AgIn5S8 [F-43m]; r2SCAN; volume per atom: 23 Å³/atom
ThCoIrSi2 [P4/nmm]; r2SCAN; bulk elastic modulus: 177 GPa
NdRhSb [P-62m]; r2SCAN (remark: 4f moments left out); magnetic moment per atom: 0.0 μ_B/atom
NaMnO2 [I41/amd]; r2SCAN+U; bulk elastic modulus: 120 GPa
perovskite CaMnO3 [Pnma]; r2SCAN; volume per atom: 10 Å³/atom
EuAu5 [P6/mmm]; PBE; maximum local moment m_max: 6.80 μ_B; saturation magnetic polarisation Js: 0.63 T; unsigned degree of spin polarisation at EF: 37 %; ferromagnetic stabilization energy relative to the lowest competing magnetic order: 5 meV per magnetic atom; vs experimental value: ordered moment 7 μB (single crystal, for Eu, 2 K, saturation magnetisation), saturation moment per atom 1.167 μB (single crystal, 2 K, saturation magnetisation)
CaCdGe [P-62m]; r2SCAN+rVV10; magnetic moment per atom: 0.0 μ_B/atom
Li4TiS4 [I-4]; r2SCAN; volume per atom: 21 Å³/atom
Ca2Be2ZrN4 [R-3m]; r2SCAN; magnetic moment per atom: 0.0 μ_B/atom
L21 Fe2CrAl; r2SCAN; volume per atom: 12 Å³/atom
BeV2O6 [Ama2]; r2SCAN+U; volume per atom: 15 Å³/atom
Na(BF4)Ne [Pc]; r2SCAN; magnetic moment per atom: 0.0 μ_B/atom
HfGa4 [P4/mmm]; PBE; crystal density: 8.45 g cm⁻³; energy relative to the most stable decomposition products: 23 meV per atom; atomisation energy per atom: 3.66 eV/atom; electronic DOS g(EF): 0.36 per eV per atom
Co3O4 [Fd-3m], temperature: 1200; PET-OMat, by classical dynamics at 300 K; linear CTE at 300 K (MD, universal potential): 8.2 ppm/°C
BeGe(BO3)2 [R-3]; r2SCAN; volume per atom: 8 Å³/atom
U3Rh4Ge4 [Immm]; r2SCAN; formation enthalpy: -0.7 eV/atom